{"compound": "In3AlAs4", "space_group": "Pm", "method": "r2SCAN", "calculated bandgap energy [eV]": 0.61}
{"compound": "demicheleite-(Br) (bismuth sulfobromide)", "system": "ε_[010] = +3.6%, uniaxial", "method": "PBE+D3", "calculated bandgap energy [eV]": 1.79, "observed": "unstrained BiSBr (Pnma): band gap = 1.95 eV (experimental value quoted from Springer Materials)"}